Ga6InAlN8 in P-42m (-0.5% equibiaxial strain in (001)) was studied in GFN1-xTB (tight binding), where its cell volume per atom equals 13 Å^3/atom. Within GGA-PBE, Ti6GaBSb in P-6 is found to have a cell volume per atom of 16 Å^3/atom. Within PET-OMat-S (machine-learned potential), GeBiSbSe4 in I-4m2 is found to have a cell volume per atom of 27 Å^3/atom. Within LDA, alpha-cristobalite-like carbon dioxide in P41212 is found to have a cell volume per atom of 7 Å^3/atom. When CO2 (Pa-3) is measured, the volume is 14.82 Å³/atom (150 K, diffraction). Mg2SSe in P-4m2 (+2% biaxial strain in the (001) plane) was studied in MACE-MPA-0+D3(BJ) (machine-learned potential), where its cell volume per atom equals 25 Å^3/atom. cobalt metaphosphate (CoP2O6) in P42/mnm was studied in MACE-MPA-0 (machine-learned potential), where its cell volume per atom equals 9 Å^3/atom. In the lab, CoP2O6 (C2/c) shows a volume of 11.84 Å³/atom (diffraction). K4Cl3Br in R-3m (+1% equibiaxial strain in (0001)) was studied in GGA-PBEsol, where its cell volume per atom equals 32 Å^3/atom. Within GGA-PBE, rock salt lithium hydride (uniaxial strain ∥ [110]: -1.5%) is found to have a cell volume per atom of 8 Å^3/atom. In experiments on unstrained LiH (Fm-3m), the volume is 8.16 Å³/atom (diffraction). Within GGA-PBE, PtCoB2 in I-4m2 (+1% equibiaxial strain in (001)) is found to have a cell volume per atom of 9 Å^3/atom. Within PET-OMat-S (machine-learned potential), CaHfNi2C2 in P-4m2 (-1% equibiaxial strain in (001)) is found to have a cell volume per atom of 14 Å^3/atom. chalcopyrite copper gallium sulfide was studied in GGA-PBEsol, where its cell volume per atom equals 19 Å^3/atom. Experimentally, it has a volume of 18.72 Å³/atom (diffraction). Within SevenNet-0 (machine-learned potential), BiAlO3 in R3m is found to have a cell volume per atom of 11 Å^3/atom. MoCoSi in F-43m (-1% equibiaxial strain in (001)) was studied in PET-OMat-S (machine-learned potential), where its cell volume per atom equals 14 Å^3/atom. Within GGA-PBE, SnOS in P213 is found to have a cell volume per atom of 16 Å^3/atom. Within PBE+D3(BJ), tin monophosphide (SnP) in I4mm is found to have a cell volume per atom of 22 Å^3/atom. Within r²SCAN, LaRu4P12 in Im-3 (+0.5% uniaxial strain along [001]) is found to have a cell volume per atom of 16 Å^3/atom.